When C1 Cr1 N4 Nb4 (space group No. 160) is calculated with PET-OMat-S (machine-learned potential), the Hill-averaged shear modulus GH is 118.5 GPa, the VRH Young's modulus is 305.1 GPa, the c11 is 384.0 GPa, the c12 is 129.2 GPa, the c13 is 191.4 GPa and the c33 is 371.3 GPa. When Ga1 In2 Lu1 O6 (space group No. 146) is calculated with DFT (PBE), the electron effective mass m* is 0.26 m₀. We ran DFT (PBEsol) on Ca1 Mn2 O5 Sr1 (space group No. 47) and found that its E_f is -2.31 eV atom⁻¹. We ran DFT (PBE) on Ag3CdNiSe4 (space group P-43m) and found that its E_f is -0.07 eV atom⁻¹. When N2 Ti1 Zr1 (space group No. 166) (+1.6% (0001) biaxial strain) is calculated with DFT (PBE), the average DOS within approximately ±0.2 eV of the Fermi level is 0.419 states/eV per atom, the energy relative to the unstrained structure is 7.307 meV per atom and the mean in-plane stress (negative in compression) is 6.839 GPa. When a freestanding sheet of Ge is calculated with GFN1-xTB (tight binding), the average DOS within approximately ±0.2 eV of the Fermi level is 0.112 states/eV per atom. We ran DFT-LDA on a sheet of TiSnSe4 (remark: doubtful) and found that its average DOS within approximately ±0.2 eV of the Fermi level is 0.219 states/eV per atom. We ran PET-OMat-S (machine-learned potential) on NiPtAl5 (space group R3m) and found that its bulk modulus K is 108 GPa. We ran DFT (PBEsol) on N2 Nb1 Ta1 (space group No. 44) (+0.8% (001) biaxial strain) and found that its volume is 10.8 Å³ per atom. We ran DFT-LDA on Ti3Mn3InAs (space group Amm2) (remark: doubtful: it includes the strain energy of another functional's geometry) and found that its E_f is -0.11 eV atom⁻¹. We ran DFT (PBEsol) on Ga4AsSb3 (space group P-43m) (on the lattice of Ga4PSb3) and found that its average nearest-neighbor distance is 2.526 Å and its average nearest-neighbor distance at the 4-coordinate As site is 2.479 Å. We ran DFT (PBEsol) on Au1 Bi2 Ni1 Sn6 (space group No. 5) and found that its volume is 24.6 Å³ per atom. When Be1 O4 S1 (space group No. 82) (-2% uniaxial strain parallel to [110]) is calculated with DFT (PBEsol), the computed minimum direct band gap is 7.199 eV. We ran HSE06@PBE on Al2 Ga2 O8 Sn1 (space group No. 12) and found that its computed minimum direct band gap is 4.840 eV. We ran PET-OMat-S (machine-learned potential) on B1 In1 Sb2 (space group No. 156) and found that its bulk modulus K is 48 GPa. When Ge2 Sb1 Sc1 Te5 (space group No. 156) (+3% (0001) biaxial strain) is calculated with HSE06 hybrid DFT (remark: doubtful: the step to a band edge, which was taken from another method's bands, may not hold here), the computed band gap is 0.56 eV. When dolomite-type SrB2SnO6 (space group No. 148) (+1% (0001) biaxial strain) is calculated with DFT (PBE), the lattice constant a is 5.050 Å, the cell parameter along the c axis is 16.91 Å, the density ρ is 4.322 g/cm3, the average nearest-neighbor distance is 1.579 Å, the distance from oxygen to the closest atom in its first coordination shell is 1.390 Å and the d_max from O to its first coordination shell is 1.390 Å. In the lab, unstrained SrB2SnO6 (R-3) shows a = 4.941, c = 16.768 Å (diffraction). We ran rev-vdW-DF2 on a sheet of GeSb2Se4 (+4.8% biaxial strain in its plane) and found that its average nearest-neighbor distance is 2.829 Å, its thickness between the outermost atoms is 10.02 Å, its distance from germanium to the closest atom in its first coordination shell is 2.697 Å and its d_max from Ge to its first coordination shell is 2.697 Å. When V6GeSi (space group Pm-3) is calculated with AM05, the volume is 12.8 Å³ per atom. When Hf1 O6 Pb2 Ti1 (space group No. 99) is calculated with DFT (PBEsol), the orientationally averaged effective hole mass (harmonic average) is 0.466 m₀ and the relative energy E_rel (reference: P4/mmm structure) is -18.29 meV per atom. We ran rSCAN on Al1 Ga1 P2 (space group No. 115) (ε_biax = +1.5% in the (001) plane, all other strains zero) and found that its energy relative to the unstrained structure is 5.805 meV per atom and its mean in-plane stress (negative in compression) is 2.934 GPa. When cubic AlP is calculated with PBE0@PBE, the computed band gap is 2.98 eV. Measurements on it find a band gap of 2.5 eV (0 K). We ran r2SCAN meta-GGA on C3 N3 Nb2 Ta4 (space group No. 189) (remark: doubtful: it includes the strain energy of another functional's geometry) and found that its E_f is -0.85 eV atom⁻¹. When S1 Se1 Zn2 (space group No. 115) is calculated with DFT (PBE), the relative energy E_rel (reference: P63mc structure) is -4.26 meV per atom.